First-principles data

Compound; Space group; Method; Remark; Result; experiment
DyFeGe₂O₇; C2/m, #12; r2SCAN+U; -; volume 12 Å³ per atom; DyFeGe2O7 (P21/m): volume = 12.25 Å³/atom (diffraction)
FrNdCdSe₃; Cmcm, #63; r2SCAN+rVV10; 4f levels left out; "energy above hull 0.0 meV/atom; density 5.98 g/cm³; formation energy with spin-orbit coupling -1.581 eV/atom"; -